{"compound": "trigonal BaSi2", "space_group": "P-3m1, no. 164", "system": "-2.25% biaxial strain in the (11-20) plane", "method": "DFT-r2SCAN", "V/N [Å³ per atom]": 24.7, "lab value": "unstrained BaSi2 (P-3m1): volume 25.20 Å³/atom (diffraction)"}
{"compound": "GaInPAs", "space_group": "R3m, no. 160", "system": "-4.5% biaxial strain in the (0001) plane, other dimensions held", "method": "DFT-PBEsol", "E_strain [meV per atom]": 54.03, "mean in-plane stress (negative in compression) [GPa]": -8.840}
{"compound": "SnSr6SiNF", "space_group": "F-43m, no. 216", "method": "SevenNet-0+D3(BJ) (machine-learned potential)", "longitudinal sound speed in the polycrystalline material [km/s]": 3.704, "v_t (polycrystal) [km/s]": 2.058, "Debye temperature Θ_D from the average sound velocity [K]": 227.0}
{"compound": "Ta3Pd2", "space_group": "I4/mmm", "method": "rev-vdW-DF2", "DOS within ~0.4 eV of E_F [states/eV per atom]": 0.736}
{"compound": "HgMoO4", "space_group": "C2/c", "system": "+1.2% biaxial strain in the (100) plane", "method": "DFT-r2SCAN", "V/N [Å³ per atom]": 14.0, "lab value": "unstrained HgMoO4 (C2/c): volume 13.58 Å³/atom (diffraction)"}
{"compound": "Rb2SiP2", "space_group": "Ibam, no. 72", "system": "on the lattice of K2SiP2", "method": "DFT-PBEsol", "ε(0)": 9.3}
{"compound": "ZrAuAg2 intermetallic", "space_group": "Pmm2, no. 25", "method": "WC", "V/N [Å³ per atom]": 18.1}
{"compound": "AcLaLi4K2As4", "space_group": "C2/m, no. 12", "system": "+1% biaxial strain in the (001) plane, other dimensions held", "method": "DFT-PBEsol", "lowest optical-branch frequency at the BZ center (negative for an imaginary mode) [1/cm]": 65.65}
{"compound": "Ti2InC (titanium indium carbide)", "space_group": "R3m, no. 160", "method": "PET-OMat-S (machine-learned potential)", "lowest optical-branch frequency at the BZ center (negative for an imaginary mode) [1/cm]": 85.78}
{"compound": "Al6P3As2Sb", "space_group": "Pmm2, no. 25", "method": "DFT-PBEsol", "V/N [Å³ per atom]": 22.5}
{"compound": "RbAcTe2 (rubidium actinium telluride)", "space_group": "P6_3/mmc, no. 194", "method": "DFT-r2SCAN", "remark": "without LO-TO splitting", "maximum zone-center phonon frequency (no LO-TO splitting) [1/cm]": 136}
{"compound": "CdHg2Zn3Te6 (cadmium mercury zinc telluride)", "space_group": "P3m1, no. 156", "method": "DFT-r2SCAN", "lowest optical-branch frequency at the BZ center (negative for an imaginary mode) [1/cm]": 16.61, "direction-averaged lattice contribution to the thermal conductivity at 300 K [W/(m·K)]": 1.355, "lattice contribution to the thermal conductivity normal to the c axis at 300 K [W/(m·K)]": 1.685, "lattice thermal conductivity (κ_xx + κ_yy + κ_zz)/3 at 300 K with one isotope per element [W/(m·K)]": 1.378}
{"compound": "SC16 GaAs", "space_group": "Pa-3", "method": "DFT-PBEsol", "V/N [Å³ per atom]": 20.8, "lab value": "GaAs (F-43m): volume 22.59 Å³/atom (diffraction)"}
{"compound": "BeAg2TiSe4 (beryllium silver titanium selenide)", "space_group": "I-4, no. 82", "system": "at 2 GPa", "method": "DFT-HSE06", "computed energy band gap [eV]": 1.99}
{"compound": "ZnPdPtSi2 (zinc palladium platinum silicide)", "space_group": "C2, no. 5", "method": "DFT-HSE06", "DOS within ~0.4 eV of E_F [states/eV per atom]": 0.252, "highest Gamma-point phonon wavenumber of the calculated cell [1/cm]": 413.5, "energy of mixing ΔE_mix (reference states: ZnPt2Si2 and ZnPd2Si2, both in space group C2/m) [meV per atom]": -5.724}
{"compound": "TlInCl2F4", "space_group": "C2/m", "method": "DFT-PBEsol", "remark": "doubtful", "direction-averaged optical dielectric constant": 3.421, "static refractive index n(0) averaged over directions": 1.850}
{"compound": "Ca2ZnO3 (calcium zinc oxide)", "space_group": "Immm, no. 71", "method": "r2SCAN0", "V/N [Å³ per atom]": 12.7}
{"compound": "LaZn2Ge2", "space_group": "C2/m", "method": "DFT-PBEsol", "E_f [eV atom⁻¹]": -0.50}
{"compound": "TiIr2Al intermetallic", "space_group": "I4/mmm, no. 139", "method": "DFT-r2SCAN", "DOS within ~0.2 eV of E_F [states/eV per atom]": 0.226, "average Fermi velocity [10⁵ m/s]": 7.418, "directionally averaged bare plasma frequency [eV]": 4.874, "ab-plane unscreened plasma frequency [eV]": 1.290, "c-axis unscreened plasma energy [eV]": 8.243, "product of resistivity and electron mean free path, averaged over directions [10⁻¹⁶ Ω m²]": 15.97}
{"compound": "TiVMo2O6", "space_group": "R3", "method": "PBEsol+DMFT", "maximum long-time d-shell magnetic moment in the paramagnetic phase [Bohr magnetons]": 2.237, "max. d-shell μ_inst [Bohr magnetons]": 2.537}
{"compound": "MnCo3", "space_group": "R-3m", "method": "HISS", "V/N [Å³ per atom]": 13.1}
{"compound": "GeSi7C8", "space_group": "P-4m2, no. 115", "system": "on the lattice of SnSi7C8", "method": "DFT-r2SCAN", "mean NN distance [Å]": 1.919, "avg. NN distance at the Ge site (4 neighbors) [Å]": 1.979}
{"compound": "Ga5N2P2As", "space_group": "R3m, no. 160", "method": "DFT-r2SCAN", "remark": "without LO-TO splitting", "maximum zone-center phonon frequency (no LO-TO splitting) [1/cm]": 623}
{"compound": "Cs2ZrF6", "space_group": "P-3m1", "system": "on the lattice of Cs2TiF6", "method": "DFT-HSE06", "computed energy band gap [eV]": 9.14}
{"compound": "GaCd2PN4", "space_group": "Pmn2_1, no. 31", "method": "DFT-PBEsol", "computed energy band gap [eV]": 0.78}
{"compound": "Ga4Te3Se", "space_group": "P3m1, no. 156", "method": "r2SCAN+rVV10", "computed lowest direct bandgap [eV]": 0.710}
{"compound": "AuInSn", "space_group": "P63mc", "method": "HISS", "DOS within ~0.2 eV of E_F [states/eV per atom]": 0.378}
{"compound": "Ca3S2Se", "space_group": "P-3m1, no. 164", "method": "DFT-r2SCAN", "computed lowest direct bandgap [eV]": 3.331}
{"compound": "Li2ClI", "space_group": "I-42d, no. 122", "system": "-1.5% biaxial strain in the (001) plane", "method": "DFT-PBEsol", "computed lowest direct bandgap [eV]": 4.432}
{"compound": "Nb8In intermetallic", "space_group": "Fmmm, no. 69", "method": "DFT-HSE06", "DOS within ~0.2 eV of E_F [states/eV per atom]": 0.754}
{"compound": "BaCdAl", "space_group": "I4/mmm", "method": "DFT-r2SCAN", "density [g/cm^3]": 4.879, "mean NN distance [Å]": 3.064, "unit-cell parameter a [Å]": 4.670, "length of lattice vector c [Å]": 17.27, "avg. NN distance at the Cd site (4 neighbors) [Å]": 2.833}
{"compound": "MgZn3S4 (magnesium zinc sulfide)", "space_group": "Pm, no. 6", "method": "MACE-MPA-0 (machine-learned potential)", "E_f [eV atom⁻¹]": -0.96}